DFT results

Formula; Space group; System; Method; Result; measured
tetragonal gallium niobium oxide GaNbO4; I-4, tetragonal; ε_[110] = +1%, uniaxial; GW (G₀W₀@HSE06); calculated bandgap 7.6 eV; -
Fr2NaGaCl5F; I4mm; -; GGA-PBEsol; ΔH_f -1.8 eV atom⁻¹; -
hexagonal titanium zirconium tungsten nitride TiZrWN3; P-6, hexagonal; -; r²SCAN; ΔH_f -1.2 eV atom⁻¹; -
HfZrNi4; F-43m; -; vdW-DF; D(E) averaged from about 0.2 eV below to about 0.2 eV above E_F 0.903 states/eV per atom; -
hexagonal ruthenium boride RuB; P-6m2, hexagonal; -; optB88-vdW; calculated bandgap 0.0 eV; -
cubic sodium magnesium antimonide NaMgSb; F-43m, cubic; -; BEEF-vdW; "harmonic mean of the directional hole effective masses 0.225 m0; arithmetic mean of the Voigt and Reuss shear moduli 18.34 GPa; polycrystalline Young's modulus (Hill) 46.03 GPa; elastic constant C11 58.59 GPa; elastic constant C12 17.61 GPa"; -
orthorhombic LaIBr2; Cmc2_1, orthorhombic; -; optB86b-vdW; "harmonic mean of the directional hole effective masses 0.726 m0; mixing energy relative to LaI3 and LaBr3 in the Cmcm structure 9.598 meV atom⁻¹"; -
tetragonal Nb2PtAu intermetallic; I4/mmm, tetragonal; -; GGA-PBEsol; ρ(300 K) 13 uOhm cm; -
orthorhombic Be2PN3; Cmc2_1, orthorhombic; -; GGA-PBEsol; total (electronic + ionic) dielectric constant 9; -
rhombohedral scandium gallium carbide Sc2GaC; R3m, rhombohedral; -; PET-MAD-S 1.6 (machine-learned potential); lowest ω_opt(Γ) (< 0 if imaginary) 72.02 cm^-1; -
orthorhombic MgSiN2; Pna21; -0.8% biaxial strain in the (001) plane; HSE; calculated E_g^dir 6.075 eV; MgSiN2 (Pna21): smallest direct gap = 6.35 eV (film, optical transmittance)
tetragonal gold mercury indium telluride Au3Hg2In3Te8; P-4, tetragonal; -; GGA-PBEsol; bulk modulus B_0 48 GPa; -